## PtNiSi2 (platinum nickel silicide) [Pmc2_1, no. 26]
DFT (PBEsol) results
formation energy from the elements: -0.7 eV atom⁻¹

## CsHS [P21/m], -0.5% biaxial strain in the (010) plane
DFT (PBEsol) results
volume per atom: 29 Å^3/atom

## ordered Cs1.5Rb1.5Au2I [C2/m, no. 12]
MS1 results
volume per atom: 51 Å^3/atom

## Cu2CoSnSe4 [I-42m]
SevenNet-l3i5 (machine-learned potential) results
formation energy from the elements: -0.2 eV atom⁻¹

## theta-Al2O3, +2% biaxial strain in the (001) plane
DFT (PBEsol) results
volume per atom: 10 Å^3/atom
experimental value: unstrained Al2O3 (C2/m): volume = 9.37 Å³/atom (diffraction)

## Mn3Si4 [I4/mmm]
PET-OMat-S (machine-learned potential) results
bulk modulus B: 222 GPa

## Ga6P2As3Sb [P-4m2], +2% biaxial strain in the (001) plane
DFT (r2SCAN) results
remark: without LO-TO splitting
top zone-centre optical mode: 347 1/cm

## intermetallic AgZrRuRh [F-43m, no. 216]
hybrid DFT (HSE06) results
elastic constant C44: 79.97 GPa
Hill-averaged Poisson ratio: 0.365

## intermetallic Au2Na5Ag [P-4m2, no. 115]
DFT (PBEsol) results
density of states N(E) averaged over approximately E_F ± 0.4 eV: 0.282 states/eV per atom
G_H: 9.99 GPa
VRH-averaged elastic modulus E: 26.84 GPa
frequency of the highest optical mode at Γ in the computed cell: 207.2 1/cm
Hill-averaged Poisson ratio: 0.344
v_L (polycrystal): 2.656 km s⁻¹

## Li2AuH5 (lithium gold hydride) [I4mm, no. 107]
CAM-B3LYP results
calculated band-gap energy: 3.6 eV

## intermetallic Mg5Au [P4/mmm, no. 123], on the lattice of Mg5Ni
SCAN results
density of states N(E) averaged over approximately E_F ± 0.2 eV: 0.366 states/eV per atom

## intermetallic Ti7Ir [Pm-3, no. 200]
DFT (r2SCAN) results
density of states N(E) averaged over approximately E_F ± 0.2 eV: 1.850 states/eV per atom

## ordered In0.25Ga0.75Te0.75S0.25 [P3m1, no. 156], -2% biaxial strain in the (0001) plane
HSE06+D3 results
remark: without LO-TO splitting
top zone-centre optical mode: 297 1/cm

## AuPS2 [Pm, no. 6], +2% biaxial strain in the (100) plane
HSE06+D3 results
remark: without LO-TO splitting
top zone-centre optical mode: 600 1/cm

## Pd2Ga3 [P-3m1]
DFT (r2SCAN) results
volume per atom: 16 Å^3/atom

## ScTlSnBr6 (scandium thallium tin bromide) [P312, no. 149], -0.75% uniaxial strain along [1-100]
DFT (r2SCAN) results
average lateral strain: 0.357 %

## K2H6GeO6 [R-3, no. 148]
r2SCAN0 results
calculated smallest valence-to-conduction band gap at the same k-point: 7.357 eV

## Li6YLuP4 (lithium yttrium lutetium phosphide) [C2/m, no. 12]
DFT (PBEsol) results
bulk modulus B: 66 GPa

## CsNaPdH2 (cesium sodium palladium hydride) [I4mm, no. 107], +0.75% biaxial strain in the (001) plane
DFT (r2SCAN) results
lattice strain Δd/d_0 of the (001) planes: -0.291 %

## RbScGeBr3Cl3 [P1, no. 1]
LAK results
remark: doubtful: it includes the strain energy of another functional's geometry
formation energy from the elements: -1.8 eV atom⁻¹

## ScZrRuCo [F-43m], on the lattice of ScZrRuIr
DFT-LDA results
remark: without LO-TO splitting
top zone-centre optical mode: 241 1/cm

## VPdGe (vanadium palladium germanide) [P-62m, no. 189]
DFT (PBEsol) results
remark: not the ground state
formation energy from the elements: -0.3 eV atom⁻¹

## BaMgSe2 (barium magnesium selenide) [P4/mmm, no. 123]
DFT (PBEsol) results
remark: doubtful: the cell and its end members may not have kept one structure
formation energy referenced to the Fm-3m phases of MgSe and BaSe: 288.4 meV atom⁻¹

## BaZnO2 [P3121], -3.6% uniaxial strain along [0001], other dimensions held
DFT (r2SCAN) results
average nearest-neighbor distance ⟨d_NN⟩: 2.086 Å
distance from zinc to the closest atom in its first coordination shell: 1.904 Å
largest Zn–ligand distance in the first coordination shell: 2.003 Å

## PbMgBiH [P4/nmm]
DFT (r2SCAN) results
mass density: 7.846 g/cc
average nearest-neighbor distance ⟨d_NN⟩: 2.706 Å
unit-cell edge length a: 4.611 Å
cell length c: 8.790 Å
mean Pb-site bond distance (CN = 4): 2.469 Å

## HgSO4 [Pmn2_1, no. 31]
DFT (r2SCAN) results
bulk modulus B: 73 GPa

## ordered Ta0.5Nb0.5SiC2 [P3m1, no. 156], -4.5% biaxial strain in the (10-10) plane, other dimensions held
hybrid DFT (HSE06) results
calculated band-gap energy: 0.0 eV

## intermetallic Ti3Mo [Immm, no. 71]
DFT (PBEsol) results
v_t (polycrystal): 2.911 km s⁻¹
elastic-constant Debye temperature T_D: 385.2 K
experimental value: Ti0.75Mo0.25 (alloy, bcc (β), Im-3m): Debye temperature = 320 K (calorimetric, low-temperature specific heat)

## cubic CaSiO3 perovskite, +2% uniaxial strain along [001]
hybrid DFT (HSE06) results
remark: without LO-TO splitting
top zone-centre optical mode: 756 1/cm

## BeMg3Se2Te2 [Pmm2, no. 25]
vdW-DF3-opt2 results
volume per atom: 27 Å^3/atom

## ordered AlP0.5Sb0.5 [R3m, no. 160], +1.5% uniaxial strain along [0001]
hybrid DFT (HSE06) results
calculated band-gap energy: 0.9 eV

## Al2Hf2O7 [C2/m]
DFT (r2SCAN) results
calculated band-gap energy: 4.3 eV